First-principles data

Mg4SnTe5 (space group Imm2) / PET-OMat-S (machine-learned potential) / Voigt–Reuss–Hill shear modulus 3.77 GPa / Hill-averaged Young's modulus 10.87 GPa / Hill-averaged Poisson ratio 0.442 / polycrystalline P-wave velocity 3.067 km/s / transverse elastic wave velocity in the polycrystal 0.988 km/s / Θ_D (elastic) 100.7 K
Ti₂MnRh₂CuGa₂ (space group P4̄m2, tetragonal) / PET-OMat-S (machine-learned potential) / Voigt–Reuss–Hill shear modulus 71.31 GPa / Hill-averaged Young's modulus 187.8 GPa / stiffness matrix element C11 280.7 GPa / stiffness matrix element C12 96.30 GPa / stiffness matrix element C13 140.3 GPa / stiffness matrix element C33 220.7 GPa
LaMn₂Si₂N (space group Cmmm, orthorhombic) / PET-OMat-S (machine-learned potential) / Voigt–Reuss–Hill shear modulus 105.1 GPa / Hill-averaged Young's modulus 247.8 GPa / highest Γ-point phonon frequency of the simulation cell 592.8 1/cm / Hill-averaged Poisson ratio 0.179 / polycrystalline P-wave velocity 6.513 km/s / transverse elastic wave velocity in the polycrystal 4.071 km/s
antifluorite Mg₂Sn (space group Fm3̄m, cubic) / PET-OMat-S (machine-learned potential) / Voigt–Reuss–Hill shear modulus 18.48 GPa / Hill-averaged Young's modulus 47.65 GPa / stiffness matrix element C11 59.72 GPa / stiffness matrix element C12 26.62 GPa / stiffness matrix element C44 19.89 GPa / Hill-averaged Poisson ratio 0.289 [experiment: shear modulus 34.2 GPa (Voigt average from measured stiffnesses), C11 82.4 GPa, C12 20.8 GPa (sound velocities), C44 36.6 GPa]
Ta₇Ni₆ (space group R3̄m, rhombohedral) / EAM (force field) / Voigt–Reuss–Hill shear modulus 40.77 GPa / Hill-averaged Young's modulus 112.1 GPa / stiffness matrix element C11 233.3 GPa / stiffness matrix element C12 123.3 GPa / stiffness matrix element C13 96.83 GPa / stiffness matrix element C33 245.5 GPa
AuCu₅ (space group P6̄2m, hexagonal) / EAM (force field) / Voigt–Reuss–Hill shear modulus 24.82 GPa / Hill-averaged Young's modulus 69.30 GPa / stiffness matrix element C11 139.3 GPa / stiffness matrix element C12 105.0 GPa / stiffness matrix element C13 72.59 GPa / stiffness matrix element C33 231.4 GPa
LaYSi₂O₇ (space group C2/m, monoclinic), ordering with C2 symmetry, 67% of pairs unlike / SevenNet-l3i5 (machine-learned potential) / Voigt–Reuss–Hill shear modulus 38.45 GPa / Hill-averaged Young's modulus 104.2 GPa / highest Γ-point phonon frequency of the simulation cell 1005 1/cm / total energy with respect to the C2 configuration with 100% unlike-atom pairs 1.617 meV/atom / Hill-averaged Poisson ratio 0.355 / polycrystalline P-wave velocity 6.366 km/s
NaZn2AlSe4 (space group P1) / PET-OMAD-S (machine-learned potential) / Voigt–Reuss–Hill shear modulus 13.59 GPa / Hill-averaged Young's modulus 36.74 GPa / highest Γ-point phonon frequency of the simulation cell 397.4 1/cm / energy relative to the ordered I4̄2m structure 22.50 meV/atom / Hill-averaged Poisson ratio 0.351 / polycrystalline P-wave velocity 3.736 km/s
SnO (space group Pca2₁, orthorhombic) / r2SCAN+rVV10 / Voigt–Reuss–Hill shear modulus 17.23 GPa / Hill-averaged Young's modulus 40.53 GPa / Hill-averaged Poisson ratio 0.176
Zr₄CoSi₄ (space group C2/m, monoclinic) / PET-OMat-S (machine-learned potential) / Voigt–Reuss–Hill shear modulus 94.34 GPa / Hill-averaged Young's modulus 232.3 GPa / Hill-averaged Poisson ratio 0.231 / polycrystalline P-wave velocity 6.757 km/s / transverse elastic wave velocity in the polycrystal 3.996 km/s / Θ_D (elastic) 515.2 K
Mn₂Ir₄InAl (space group P4/mmm, tetragonal) / PET-OMat-S (machine-learned potential) / Voigt–Reuss–Hill shear modulus 90.17 GPa / Hill-averaged Young's modulus 237.1 GPa / stiffness matrix element C11 347.0 GPa / stiffness matrix element C12 97.09 GPa / stiffness matrix element C13 187.5 GPa / stiffness matrix element C33 280.3 GPa
Ta₃VIr₂ (space group Fmm2, orthorhombic) / PET-OMat-S (machine-learned potential) / Voigt–Reuss–Hill shear modulus 54.14 GPa / Hill-averaged Young's modulus 150.3 GPa / Hill-averaged Poisson ratio 0.388 / polycrystalline P-wave velocity 4.312 km/s / transverse elastic wave velocity in the polycrystal 1.845 km/s / Θ_D (elastic) 241.3 K
CdTe (space group R3m, rhombohedral) / r2SCAN meta-GGA / Voigt–Reuss–Hill shear modulus 13.84 GPa / Hill-averaged Young's modulus 37.24 GPa / stiffness matrix element C11 60.05 GPa / stiffness matrix element C12 32.86 GPa / stiffness matrix element C13 26.82 GPa [experiment: CdTe (F-43m): shear modulus 14.2 GPa, Young's modulus 36.5 GPa (polycrystal, 298 K, hot-pressed)]
CaB2Se4 (space group Cccm), on the lattice of CaB2S4 / r2SCAN meta-GGA / Voigt–Reuss–Hill shear modulus 45.17 GPa / Hill-averaged Young's modulus 115.5 GPa / Hill-averaged Poisson ratio 0.278 / polycrystalline P-wave velocity 5.436 km/s / transverse elastic wave velocity in the polycrystal 3.014 km/s
Zn₂V₂Se₃S₃ (space group Pm, monoclinic) / MACE-MPA-0 (machine-learned potential) / Voigt–Reuss–Hill shear modulus 21.66 GPa / Hill-averaged Young's modulus 53.57 GPa / Hill-averaged Poisson ratio 0.237 / polycrystalline P-wave velocity 3.735 km/s / transverse elastic wave velocity in the polycrystal 2.194 km/s / Θ_D (elastic) 263.0 K
LaPtAsO (space group P4/nmm, tetragonal) / MACE-MPA-0 (machine-learned potential) / Voigt–Reuss–Hill shear modulus 30.15 GPa / Hill-averaged Young's modulus 81.08 GPa / stiffness matrix element C11 155.5 GPa / stiffness matrix element C12 72.35 GPa / stiffness matrix element C13 71.92 GPa / stiffness matrix element C33 84.93 GPa
La₂CI₂ (space group P3̄m1, trigonal) / SevenNet-l3i5+D3(BJ) (machine-learned potential) / Voigt–Reuss–Hill shear modulus 13.25 GPa / Hill-averaged Young's modulus 34.48 GPa / stiffness matrix element C11 67.09 GPa / stiffness matrix element C12 24.04 GPa / stiffness matrix element C13 12.41 GPa / stiffness matrix element C33 40.30 GPa
K₂AlF₆ (space group P3̄m1, trigonal) / SevenNet-0 (machine-learned potential) / Voigt–Reuss–Hill shear modulus 12.91 GPa / Hill-averaged Young's modulus 34.27 GPa / stiffness matrix element C11 65.85 GPa / stiffness matrix element C12 26.94 GPa / stiffness matrix element C13 20.68 GPa / stiffness matrix element C33 40.97 GPa
La₂GeBr₂ (space group P3̄m1, trigonal) / PET-OMAD-S+D3(BJ) (machine-learned potential) (remark: doubtful: it relaxed to a cell whose proportions differ from the given one's by over 8%) / Voigt–Reuss–Hill shear modulus 13.57 GPa / Hill-averaged Young's modulus 35.74 GPa / stiffness matrix element C11 64.03 GPa / stiffness matrix element C12 36.49 GPa / stiffness matrix element C13 31.01 GPa / stiffness matrix element C33 26.98 GPa
Pt₂B (space group P4/mmm, tetragonal) / PET-OMat-S (machine-learned potential) / Voigt–Reuss–Hill shear modulus 62.56 GPa / Hill-averaged Young's modulus 173.1 GPa / highest Γ-point phonon frequency of the simulation cell 266.1 1/cm / Hill-averaged Poisson ratio 0.383
MnCo₄Pd (space group P3m1, trigonal) / PET-OMat-S (machine-learned potential) / Voigt–Reuss–Hill shear modulus 87.02 GPa / Hill-averaged Young's modulus 227.4 GPa / stiffness matrix element C11 328.5 GPa / stiffness matrix element C12 146.4 GPa / stiffness matrix element C13 117.8 GPa / stiffness matrix element C33 343.1 GPa
K2LiAgBr2Cl2 (space group Pmm2) / PET-OMat-S (machine-learned potential) / Voigt–Reuss–Hill shear modulus 6.87 GPa / Hill-averaged Young's modulus 18.28 GPa / Hill-averaged Poisson ratio 0.330 / polycrystalline P-wave velocity 3.005 km/s / transverse elastic wave velocity in the polycrystal 1.514 km/s / Θ_D (elastic) 163.9 K
Ti₃Te (space group Pm3̄n, cubic) / PET-MAD-S 1.6 (machine-learned potential) / Voigt–Reuss–Hill shear modulus 55.07 GPa / Hill-averaged Young's modulus 143.2 GPa / stiffness matrix element C11 220.0 GPa / stiffness matrix element C12 68.68 GPa / stiffness matrix element C44 44.43 GPa / Hill-averaged Poisson ratio 0.300
HgMg₂S₂Te (space group P3m1, trigonal) / PET-OMAD-S (machine-learned potential) / Voigt–Reuss–Hill shear modulus 12.23 GPa / Hill-averaged Young's modulus 33.75 GPa / stiffness matrix element C11 66.07 GPa / stiffness matrix element C12 39.87 GPa / stiffness matrix element C13 33.98 GPa / stiffness matrix element C33 73.84 GPa
Pt₂TiTeSe₅ (space group Cm, monoclinic) / DFT (PBEsol) / Voigt–Reuss–Hill shear modulus 21.38 GPa / Hill-averaged Young's modulus 54.78 GPa / Hill-averaged Poisson ratio 0.281 / polycrystalline P-wave velocity 2.905 km/s / transverse elastic wave velocity in the polycrystal 1.603 km/s / Θ_D (elastic) 191.9 K
CBr₂OS (space group P2₁/c, monoclinic), cell parameters taken from CCl₂OS / rVV10 / Voigt–Reuss–Hill shear modulus 10.52 GPa / Hill-averaged Young's modulus 27.77 GPa / Hill-averaged Poisson ratio 0.320
CaMnCl₆ (space group R3̄, rhombohedral) / r2SCAN meta-GGA / Voigt–Reuss–Hill shear modulus 14.65 GPa / Hill-averaged Young's modulus 37.12 GPa / stiffness matrix element C11 43.71 GPa / stiffness matrix element C12 11.24 GPa / stiffness matrix element C13 20.34 GPa / stiffness matrix element C33 51.19 GPa
Li₄AlGa₃O₈ (space group P1, triclinic) / MACE-MPA-0 (machine-learned potential) / Voigt–Reuss–Hill shear modulus 51.41 GPa / Hill-averaged Young's modulus 128.8 GPa / Hill-averaged Poisson ratio 0.253 / polycrystalline P-wave velocity 6.507 km/s / transverse elastic wave velocity in the polycrystal 3.743 km/s / Θ_D (elastic) 555.1 K
ZrPdGe (space group Pnma) / r2SCAN meta-GGA / Voigt–Reuss–Hill shear modulus 82.71 GPa / Hill-averaged Young's modulus 211.7 GPa / Hill-averaged Poisson ratio 0.280 / polycrystalline P-wave velocity 5.567 km/s / transverse elastic wave velocity in the polycrystal 3.078 km/s / Θ_D (elastic) 396.0 K
VAu₅Ag₂ (space group I4/mmm, tetragonal) / SevenNet-0 (machine-learned potential) / Voigt–Reuss–Hill shear modulus 12.69 GPa / Hill-averaged Young's modulus 36.74 GPa / stiffness matrix element C11 132.0 GPa / stiffness matrix element C12 108.8 GPa / stiffness matrix element C13 111.8 GPa / stiffness matrix element C33 136.2 GPa
VRh₇ (space group P6̄m2, hexagonal) / SevenNet-l3i5 (machine-learned potential) / Voigt–Reuss–Hill shear modulus 76.11 GPa / Hill-averaged Young's modulus 207.7 GPa / stiffness matrix element C11 382.4 GPa / stiffness matrix element C12 205.7 GPa / stiffness matrix element C13 184.8 GPa / stiffness matrix element C33 380.6 GPa
MnCoNi₂B₄ (space group Pm, monoclinic) / PET-OMat-S (machine-learned potential) / Voigt–Reuss–Hill shear modulus 125.9 GPa / Hill-averaged Young's modulus 325.2 GPa / Hill-averaged Poisson ratio 0.291 / polycrystalline P-wave velocity 7.742 km/s / transverse elastic wave velocity in the polycrystal 4.201 km/s / Θ_D (elastic) 698.2 K